First-principles data

Within GGA-PBEsol, AlGa₂NAs₂ (space group I4̄m2, #119) is found to have an elastic stiffness c44 of 54.75 GPa, a Poisson's ratio (Voigt–Reuss–Hill average) of 0.282, a Vickers hardness predicted by an empirical model of 6.965 GPa, a polycrystalline longitudinal sound velocity of 5.534 km/s, a polycrystalline shear wave velocity of 3.048 km/s and a Debye temperature from elastic wave velocities of 383.0 K.
Measurements on BaS (cubic, Fm-3m) at ambient pressure find a density of 4.3 g/cm³ (293 K). Measurements on BaS (rock salt, Fm-3m) at ambient pressure find a = 6.39 Å. Within GGA-PBEsol, NaCl-type barium sulfide (at a pressure of 4 GPa) is found to have a length of lattice vector a of 6.189 Å, a D_calc of 4.747 g/cc, a mean nearest-neighbour distance of 3.094 Å, a shortest S–X distance (X in the first shell) of 3.094 Å, a distance from S to its farthest first-shell neighbor of 3.094 Å and a ΔV/V of -7.039 %.
Experiment gives SrTe (Fm-3m) a smallest direct gap of 3.6 eV (optical spectroscopy). Within HSE06, rocksalt strontium telluride is found to have a calculated electronic band gap of 2.38 eV.
Within r²SCAN, AlCuNi (space group P3m1, #156) is found to have a ΔE_f of -0.13 eV atom⁻¹.